At the LDA level, Nb2SO3 [Pm] (remark: doubtful: it includes the strain energy of another functional's geometry) shows a formation energy per atom of -2.37 eV/atom. According to HSE06, AlO (aluminum(II) oxide) [I4/mmm] has a computed lowest direct bandgap of 4.310 eV. Experiment gives Al2TiO5 (Cmcm) a refractive index of 2.025 (at 589 nm, least principal value). According to r2SCAN, β-Al2TiO5 [Cmcm] has an average electronic part of the relative permittivity of 3.851 and a direction-averaged n(0) of 1.962. According to PBEsol, K2Na2ThS4 [C2/m] has an incompressibility of 26 GPa. According to HSE06+D3(BJ), TaWS3Se [P3m1] has a volume of 18.1 A^3/atom. According to HSE06, Mg2NbPd3 [P4/mmm] has a density of states within about 0.2 eV of the Fermi energy of 0.347 states/eV per atom, a VRH shear modulus G of 62.76 GPa, a polycrystalline Young's modulus (Hill) of 161.8 GPa, an elastic tensor component C11 of 229.2 GPa, an elastic tensor component C12 of 63.58 GPa and an elastic tensor component C13 of 100.1 GPa. According to PBEsol, Cu3Au-type VPt3 (uniaxial ε_[111] = +2%, ε⊥ = 0) (remark: without LO-TO splitting) has a maximum zone-center phonon frequency (no LO-TO splitting) of 183 cm^-1. According to HSE06, LaNi2Si [R-3m] (remark: doubtful: the average over energy may be far from the value at the Fermi level itself, and can even change the other way) has a density of states within about 0.2 eV of the Fermi energy of 0.451 states/eV per atom. According to HSE06, Cd2SrWO6 [C2/m] (remark: doubtful) has a harmonic mean of the directional hole effective masses of 1.982 m₀. According to MACE-MPA-0 (machine-learned potential), Y6InSnC2 [Fm-3m] has a vL (polycrystal) of 5.412 km/s, a polycrystalline transverse sound velocity of 3.308 km/s and a Debye temperature derived from elastic moduli of 379.9 K. According to PBEsol, Ba2CdO3 [P-3m1] has a minimum optical phonon frequency ω_min at the Γ point (imaginary modes negative) of 58.79 cm^-1, an average electronic part of the relative permittivity of 5.032, a direction-averaged n(0) of 2.243 and an optical anisotropy Δn (ne − no) of -0.081. According to PBEsol, Co3Ge [I4/mmm] has a density of states within about 0.2 eV of the Fermi energy of 1.222 states/eV per atom, an average vF of 2.132 10⁵ m/s, a spin polarisation in the vicinity of the Fermi level of -52.33 % and a largest single-site spin moment (m_max) of 1.327 μB. At the DD-r2SCANH level, HgZnS2 [Pna21] (+1% biaxial strain in the (001) plane) shows a computed band gap of 1.96 eV. At the PET-MAD-S 1.6 (machine-learned potential) level, YScCTe [P6_3mc] shows an elastic tensor component C44 of 75.80 GPa, a Poisson's ratio (Voigt–Reuss–Hill average) of 0.193, a vL (polycrystal) of 5.668 km/s, a polycrystalline transverse sound velocity of 3.497 km/s and a Debye temperature derived from elastic moduli of 421.5 K. According to HSEsol+SOC, LaZnPN [R3m] has a computed band gap of 0.00 eV. According to HSE12, In4N3P [I-42m] has a computed lowest direct bandgap of 0.557 eV. According to SevenNet-l3i5 (machine-learned potential), CaMn2NAs [Cmcm] has a minimum optical phonon frequency ω_min at the Γ point (imaginary modes negative) of 73.51 cm^-1. According to PBEsol, In3GaAl2As6 [P3m1] has a minimum optical phonon frequency ω_min at the Γ point (imaginary modes negative) of 30.22 cm^-1, a κl,avg (300 K) of 12.77 W/(m K), a lattice contribution to the thermal conductivity normal to the c axis at room temperature of 15.16 W/(m K) and an orientation-averaged phonon thermal conductivity at room temperature for isotopically pure material of 12.81 W/(m K). According to RPA@PBEsol, Fe3Sn2Pb [P-6m2] (remark: doubtful: it includes the strain energy of another functional's geometry) has a formation energy per atom of 0.05 eV/atom. According to AM05, Hf2Si (dihafnium silicide) [I4/mcm] (uniaxial strain ε = +1% along [110]) has a computed band gap of 0.00 eV. According to HSE06+D3(BJ), InSe (indium monoselenide) [C2/m] has a minimum optical phonon frequency ω_min at the Γ point (imaginary modes negative) of 38.63 cm^-1. According to PET-OMat-S (machine-learned potential), InGaAlPTe3 [Cm] has an incompressibility of 33 GPa. At the MN15-L level, TaRhAuMn [I-4m2] shows a density of states within about 0.4 eV of the Fermi energy of 0.450 states/eV per atom and a largest single-site spin moment (m_max) of 4.005 μB. According to HSE06, Be2HgZnTe4 [P3m1] has a length of lattice vector a of 4.208 Å, a unit cell dimension c of 14.10 Å, a theoretical density of 6.100 g cm⁻³ and a nearest-neighbor distance averaged over all atoms of 2.541 Å. At the HSE06 level, Ta2V5 [I4/mmm] (on the lattice of Ta2Nb5) shows a density of states within about 0.2 eV of the Fermi energy of 1.265 states/eV per atom. At the r2SCAN level, Cu2GaSbSe4 [I-42m] (remark: without LO-TO splitting) shows a maximum zone-center phonon frequency (no LO-TO splitting) of 229 cm^-1. According to PBEsol, KTl2InBr4 [P2/m] has a computed lowest direct bandgap of 1.555 eV. At the r2SCAN level, MgCr2SnO6 [R3] (in the unit cell of MnCr2SnO6) shows a largest single-site spin moment (m_max) of 2.623 μB. According to MACE-MPA-0+D3(BJ) (machine-learned potential), CdSc2O4 [Fd-3m] has a volume of 13.0 A^3/atom. In the lab, unstrained TiPt (Pm-3m) shows a volume of 16.26 Å³/atom (diffraction). According to BLYP, α-TiPt (uniaxial strain ε = +4.5% along [001]) has a volume of 16.8 A^3/atom. At the r2SCAN level, Ga3AlBAs5 [R3m] (remark: without LO-TO splitting) shows a maximum zone-center phonon frequency (no LO-TO splitting) of 628 cm^-1. According to SevenNet-0 (machine-learned potential), CoSi2Al6 [P-62m] has a formation energy per atom of -0.19 eV/atom.